Task: estimate the DFT (LDA) result for Ba3Lu2O6 (I4/mmm).
Answer: E_form -3.39 eV/atom

Task: estimate the DFT-HSE06 result for wurtzite cadmium selenide (P6_3mc) (-1% biaxial strain in the (11-20) plane).
Answer: computed energy band gap 1.58 eV
Experimentally, unstrained CdSe (α, P63mc) has a band gap of 1.74 eV (298 K).

Task: estimate the r2SCAN+rVV10+SOC result for Pb2TiNbO6 (P4/mmm) (+2% biaxial strain in the (001) plane).
Answer: DOS near EF (about ±0.2 eV) 0.303 states/eV per atom, strain energy Es 11.28 meV atom⁻¹ and mean in-plane stress σ∥ (positive = tensile) 6.768 GPa

Task: estimate the BLYP result for Mo3IrCuAl3 (P3m1) (remark: doubtful: the average over energy may be far from the value at the Fermi level itself, and can even change the other way).
Answer: DOS near EF (about ±0.2 eV) 0.594 states/eV per atom

Q: What does DFT-HSE06 give for Ca3MgN (Pm-3m) (on the lattice of Sr3MgN)?
A: The computed energy band gap is 0.00 eV.

Task: estimate the BEEF-vdW result for ZnHfSb (P4/nmm).
Answer: DOS near EF (about ±0.4 eV) 0.383 states/eV per atom

Q: What does DFT-r2SCAN give for IGZO (InGaZnO4) (R3m) (-2% biaxial strain in the (11-20) plane)?
A: The strain energy Es is 7.464 meV atom⁻¹ and the mean in-plane stress σ∥ (positive = tensile) is -4.913 GPa.

Task: estimate the r2SCAN+rVV10+SOC result for GaAl3As2Sb2 (P3m1) (+2.25% shear strain between [0001] and [11-20]).
Answer: strain energy Es 1.179 meV atom⁻¹ and tangential stress 0.650 GPa

Q: What does DFT-HSE06 give for NbTiMo4 (Cmmm)?
A: The mean atomic volume is 15.8 Å³ per atom.

Task: estimate the DFT-HSE06 result for Zn4SeTe3 (Pmm2).
Answer: computed energy band gap 1.93 eV

Q: What does DFT-PBEsol give for YAl2Ge2 (P-3m1) (remark: without LO-TO splitting)?
A: The highest Γ-point phonon frequency is 298 1/cm.

Q: What does PET-OMAD-S (machine-learned potential) give for rhodium monophosphide (RhP) (Pnma)?
A: The mean atomic volume is 13.6 Å³ per atom.

Task: estimate the SevenNet-l3i5 (machine-learned potential) result for In3B2As5 (R3m).
Answer: lowest optical-branch frequency at the BZ center (negative for an imaginary mode) 19.17 1/cm

Q: What does mBEEF give for Cu4Zn2Al (I4/mmm)?
A: The DOS near EF (about ±0.2 eV) is 0.262 states/eV per atom.

Task: estimate the DFT-PBEsol result for AgAl (Pmmn).
Answer: mean atomic volume 16.1 Å³ per atom
Measurements on AgAl (R-3m) find a volume of 17.18 Å³/atom (diffraction).

Task: estimate the r2SCAN+D4 result for Cs2AgCl7 (I4/mmm).
Answer: E_form -1.22 eV/atom

Task: estimate the DFT (LDA) result for MnAgZnIn (P4mm) (-2.25% uniaxial strain along [110]).
Answer: DOS near EF (about ±0.2 eV) 0.516 states/eV per atom, average Fermi velocity 4.631 10⁵ m/s, spin polarization near the Fermi level -42.93 % and largest atomic spin magnetic moment 3.531 μ_B

Task: estimate the DD-PBE0 result for GaAl4P5 (I-4) (+0.5% biaxial strain in the (110) plane).
Answer: computed smallest direct gap 2.739 eV

Task: estimate the DFT (LDA) result for InSeS (P21/c).
Answer: mean atomic volume 24.7 Å³ per atom

Q: What does DFT-HSE06 give for Sc2ZnHfO6 (R3)?
A: The computed smallest direct gap is 6.189 eV and the harmonic average of the effective mass of holes over crystal directions is 1.811 m0.

Q: What does DFT (LDA) give for Al4AsBi3 (Pmm2)?
A: The mean atomic volume is 28.4 Å³ per atom.

Q: What does DFT-PBEsol give for IrAgCu2 (P2/m)?
A: The lowest optical-branch frequency at the BZ center (negative for an imaginary mode) is 68.40 1/cm, the dimensionless electron–phonon coupling λel-ph is 0.495 and the electron MFP at room temperature is 8.403 nm.

Q: What does DFT-HSE06 give for Sr3TaVO8 (R3m) (on the lattice of Sr3VAsO8)?
A: The computed energy band gap is 5.55 eV.

Task: estimate the HSE12 result for SrPd2SiSb (I4mm) (remark: without LO-TO splitting).
Answer: highest Γ-point phonon frequency 270 1/cm

Task: estimate the DFT-HSE06 result for CdSnSeTe (R-3m).
Answer: computed energy band gap 0.00 eV

Task: estimate the evGW0@r2SCAN result for RbLi2BiBr3Cl3 (P1) (-0.5% biaxial strain in the (100) plane).
Answer: computed energy band gap 5.97 eV

Task: estimate the DFT-HSE06 result for ZrSnSSe3 (P3m1) (at 1.5 GPa).
Answer: computed energy band gap 1.05 eV

Q: What does PET-MAD-S 1.6 (machine-learned potential) give for B4P3Sb (Amm2) (-0.75% uniaxial strain along [001])?
A: The average lattice thermal conductivity at room temperature is 171.6 W/m-K and the directionally averaged lattice thermal conductivity at room temperature without isotope scattering is 194.9 W/m-K.

Task: estimate the mTASK result for Li3Sc3Ag3Al2Ga (Imm2) (-1% biaxial strain in the (001) plane).
Answer: computed energy band gap 0.29 eV

Task: estimate the DFT-r2SCAN result for Be2SSe (P-4m2) (+0.8% uniaxial strain along [110]).
Answer: a-axis length 3.561 Å, cell length c 5.007 Å, density 3.376 g/cc, mean NN distance 2.158 Å, distance from beryllium to the closest atom in its first coordination shell 2.138 Å and longest Be bond length in the first coordination shell 2.216 Å

Q: What does DFT-PBEsol give for Ag3TiF7 (R3m)?
A: The mean high-frequency relative permittivity is 3.968 and the directionally averaged long-wavelength refractive index is 1.992.

Q: What does HSE12s give for CoCu2In2 (P3m1) (at 8 GPa) (remark: doubtful: the run may have ended in a false, metastable or unconverged electronic or spin state)?
A: The magnetic moment is 0.44 μB per atom.